Simulation summary

| Compound | Space group | System | experiment | Theory | Remark | Result |
|---|---|---|---|---|---|---|
| tetragonal AgGaS2 | - | uniaxial strain ∥ [001]: -1.5% | unstrained AgGaS2 (I-42d): highest zone-centre phonon 368.3 cm⁻¹ (E(TO) mode) | N12 | without LO-TO splitting | ω_max(Γ) 360 cm-1 |
| YAl3O6 | No. 146 | uniaxial strain ∥ [0001]: +2.25% | - | BLYP | - | calculated E_g (direct) 5.024 eV |
| CdSiBi2 | No. 122 | uniaxial strain ∥ [100]: -2% | - | GGA-PBEsol | - | atomic volume 32.9 Å³ per atom |
| ScSe | No. 194 | - | ScSe (Fm-3m): volume 20.09 Å³/atom (diffraction) | r2SCAN meta-GGA | - | atomic volume 20.4 Å³ per atom |
| ScZr4 | No. 87 | - | - | GGA-PBEsol | - | C33 110.8 GPa; C44 47.92 GPa; Voigt-Reuss-Hill Poisson ratio ν_VRH 0.328; aggregate compressional wave velocity V_P 4.658 km s⁻¹; shear sound speed (polycrystalline) 2.357 km s⁻¹; Debye temperature Θ_D from the average sound velocity 279.6 K |
| Sb2Se2ICl | No. 12 | - | - | r2SCAN+D3(BJ) | - | average bond length from Cl to its 3 closest atoms 2.862 angstrom; average bond length from I to its 3 closest atoms 3.181 angstrom |
| LuPd4In | F-43m | - | - | HSE06 hybrid DFT | - | calculated electronic band gap 0.00 eV |
| Nb2Ti2CN | Pm | - | - | GGA-PBEsol | doubtful: it relaxed to a cell whose proportions differ from the given one's by over 8% | compression modulus 221 GPa |
| Zn2Hg2Se3Te | No. 156 | lattice parameters set to Cd2Hg2Se3Te values | - | GGA-PBEsol | without LO-TO splitting | ω_max(Γ) 189 cm-1 |
| NbRuPdCu | Pmmm | - | - | HSE06 hybrid DFT | - | N(E) within ~0.2 eV of E_F 0.178 states/eV per atom; mean Fermi velocity ⟨v_F⟩ 5.434 10⁵ m/s; VRH shear modulus G 99.14 GPa; VRH-averaged elastic modulus E 259.5 GPa; Voigt-Reuss-Hill Poisson ratio ν_VRH 0.309; aggregate compressional wave velocity V_P 5.797 km s⁻¹ |
| YFe2SiP | No. 107 | - | - | r2SCAN+rVV10 | - | E_form -0.76 eV atom⁻¹ |
| Mg3Nb2 | R-3m | - | - | DFT-LDA | - | atomic volume 18.8 Å³ per atom |